{"compound": "ordered CdS0.6Se0.4", "space_group": "C2", "system": "neutral antisite Se on the S sublattice (site 2 of 2), 30-atom cell, from the pure elements", "method": "r²SCAN", "defect formation energy [eV]": 0.1}
{"compound": "Mo2TaW5", "space_group": "I4/mmm", "system": "neutral Ta vacancy, 32-atom cell", "method": "r²SCAN", "average outward displacement of the defect's nearest neighbors [Å]": -0.048, "max. displacement of host atoms [Å]": 0.048}
{"compound": "beta-niobium hemicarbide", "space_group": "P-31m", "system": "(10-10) surface plane, 20.2 Å film", "method": "r²SCAN", "DOS near EF (about ±0.2 eV) [states/eV per atom]": 0.478}
{"compound": "chalcopyrite magnesium silicon arsenide", "system": "Au at the Si position, 10% Au", "experimental value": "undoped MgSiAs2 (I-42d): band gap = 1.83 eV", "method": "HSE", "remark": "doubtful: the moment doesn't fit the electron count, so bands are partly filled on this k-mesh", "theoretical widest gap in the density of states around EF [eV]": 1.152, "theoretical electronic gap between occupied and empty levels [eV]": 0.000, "cell spin magnetic moment [Bohr magnetons]": 1.25, "maximum local spin moment [Bohr magnetons]": 0.185}